MACE-MPA-0 (machine-learned potential) predicts that ZnCd2MgS4 [P3m1] (P3m1 chemical order, 30% hetero-pairs) has a ΔH_f of -0.86 eV/atom.

When LaInO3 (Pnma) is measured, the volume is 13.97 Å³/atom (295 K, diffraction). SevenNet-0 (machine-learned potential) gives perovskite lanthanum indium oxide a volume of 14.5 Å3/atom.

PBEsol predicts that Ga2YN3 [Immm] has an elastic Debye temperature θ_D of 514.5 K.

PET-OMAD-S (machine-learned potential) predicts that Ga2LiNaSe4 [C2221] has a volume of 25.4 Å3/atom.